Simulation summary

With HSE06+D3(BJ), we obtain for Sn3Bi4O12 [I4/mmm] (in the unit cell of Bi4Ti3O12) a theoretical band gap of 2.96 eV.
Calculations on Hf5Au3 [P4/mmm] with BEEF-vdW yield a theoretical band gap of 0.00 eV.
Calculations on ordered TiSi0.5Ge0.5 [Pmmm] (+1.5% shear, axes [001] and [100]) with r²SCAN yield a theoretical band gap of 0.00 eV.
Calculations on Ga2CuPSe2 [I-4m2] (in the unit cell of CuIn2PSe2) with HSE06 yield a theoretical band gap of 0.56 eV.
With r²SCAN, we obtain for vanadium digermanide (VGe2) [I4/mmm] a theoretical band gap of 0.00 eV.
With GW (G₀W₀@r²SCAN), we obtain for cubic potassium hexabromotellurate (-3% [001] uniaxial strain) a theoretical band gap of 3.36 eV. As measured, unstrained K2TeBr6 (P21/c) has an optical gap of 2.17 eV (optical).
Calculations on TcTlCsFCl5 [Imm2] with HISS (remark: doubtful: the run may have ended in a false, metastable or unconverged electronic or spin state) yield a theoretical band gap of 0.00 eV.
With BLYP, we obtain for SnAlSb [P-3m1] (in the unit cell of AlGeSb) a theoretical band gap of 0.34 eV.
With HSE06, we obtain for Ga5Ni2RuTi2 [P4/mmm] a theoretical band gap of 0.00 eV.
Calculations on Ni9Y2Mg [R3m] (biaxial ε∥ = -1.5%, (10-10) plane) with HSE06 yield a theoretical band gap of 0.00 eV.
With rVV10, we obtain for SnNbHf2S8 [P2/m] (+1% [001] uniaxial strain) a theoretical band gap of 0.00 eV.
With HSE06, we obtain for CaGeS2O8 [R-3m] a theoretical band gap of 4.88 eV.
Calculations on Li2SnI4 [P-1] (C2/m order) with HSE12 yield a theoretical band gap of 2.72 eV.
With GW (G₀W₀@r²SCAN), we obtain for C2N2S3 [Pnma] a theoretical band gap of 4.79 eV.
With r²SCAN+D3(BJ)+SOC, we obtain for Hf2VS2Se4 [P-3m1] (-1.6% uniaxial strain along [0001]) a theoretical band gap of 0.00 eV.
Calculations on rhombohedral sulphur [R-3] ((11-20) biaxial strain, ε∥ = -2.25%, ε⊥ = 0) with DD-r²SCANH yield a theoretical band gap of 3.85 eV. Experimentally, unstrained S (Fddd) has a band gap of 2.5 eV.